formula & space group & system & experiment & theory & result \\
\hline
Al₃GaB₂P₆ & Cm & biaxial ε_∥ = -4.5%, (100) plane & - & HSE06@PBE & calculated min. direct gap 1.155 eV \\
Bi₅GaIn₄ & R3m & biaxial ε_∥ = +1.5%, (0001) plane & - & DFT-PBE & cell volume per atom 39.6 Å³/atom \\
La4PdCoO8 & C2/m & - & - & DFT-PBE & formation energy -2.47 eV atom⁻¹ \\
Ni₃Co₅Si₂Ge₂ & Pmm2 & - & - & PET-OMat-S (machine-learned potential) & formation energy -0.29 eV atom⁻¹ \\
Sb₂GaP₃ & P-6m2 & - & - & MACE-MPA-0 (machine-learned potential) & cell volume per atom 25.8 Å³/atom \\
LiCsH₄SO₅ & Cm & +3% equibiaxial strain in (001), other strain components zero & - & r2SCAN+rVV10 & electron effective mass m* 0.99 mₑ \\
PtCoFe₂ & P2/m & - & - & DFT-PBE & cell volume per atom 12.8 Å³/atom \\
Al₇GaN₈ & P3m1 & at 4.5 gigapascals & - & DFT-PBE & electron effective mass m* 0.32 mₑ \\
Al₂GaAs₂Sb & Imm2 & - & - & vdW-DF-cx & calculated min. direct gap 1.062 eV \\
Pb₂GeS₃ & P3m1 & - & - & MACE-MPA-0 (machine-learned potential) & cell volume per atom 24.8 Å³/atom \\
SrZnF4 & Cmc21 & - & - & DFT (r2SCAN) & mass per unit volume 4.638 g cm⁻³; avg. NN distance r_NN 2.073 Å; lattice parameter along the a axis 4.013 Å; unit-cell parameter b 14.55 Å; c-axis length 5.619 Å; avg. NN distance at the Sr site (9 neighbors) 2.602 Å \\
Ti₂ThO₆ & C2/c & -1% uniaxial deformation along [010] & unstrained Ti2ThO6 (C2/c): volume = 12.07 Å³/atom (diffraction) & DFT (r2SCAN) & cell volume per atom 12.1 Å³/atom \\